HSE predicts that orthorhombic La2AuAg3 (space group Pmm2) (under 2 GPa pressure) (remark: without LO-TO splitting) has a highest-frequency Γ mode without LO–TO splitting of 161 cm⁻¹.
r²SCAN gives rhombohedral CaAl2As2 (space group R-3m) a frequency of the lowest Γ-point optical mode (negative values denote imaginary frequencies) of 92.46 cm⁻¹, an orientation-averaged phonon thermal conductivity at room temperature of 14.73 W/m·K, a lattice thermal conductivity κ_⊥ (normal to c) at room temperature of 15.60 W/m·K, a lattice contribution to the c-axis thermal conductivity at room temperature of 12.99 W/m·K and an isotopically pure lattice thermal conductivity κ_pure at room temperature, averaged over x, y and z of 14.82 W/m·K.
r²SCAN predicts that monoclinic ordered In0.5Ga1.5CuO3 (space group C2/m) has a mean density of states in a window of roughly ±0.4 eV centred on E_F of 0.085 states/eV per atom and a highest zone-center phonon frequency of the computed cell of 655.2 cm⁻¹.
r²SCAN predicts that tetragonal Ta2TiC3 (space group I4/mmm) (remark: without LO-TO splitting) has a highest-frequency Γ mode without LO–TO splitting of 707 cm⁻¹.
GGA-PBEsol gives tetragonal ordered Cs0.5Rb0.5BrF (space group I4mm) (under 3 GPa pressure) a low-frequency dielectric constant of 8.
Stillinger-Weber (force field) gives rhombohedral Zn7S5Te2 (space group R3m) a G_H of 36.37 GPa, a Hill-averaged Young's modulus of 97.96 GPa, an elastic stiffness c11 of 190.8 GPa, an elastic stiffness c12 of 95.49 GPa, an elastic stiffness c13 of 70.27 GPa and an elastic stiffness c33 of 130.9 GPa.
HISS gives monoclinic InBiS4 (space group P2/c) a cell volume per atom of 24 A^3/atom.
r²SCAN gives tetragonal BaCu2S2 (space group I41/amd) a cell volume per atom of 25 A^3/atom. As measured, BaCu2S2 (Pnma) has a volume of 19.51 Å³/atom (diffraction).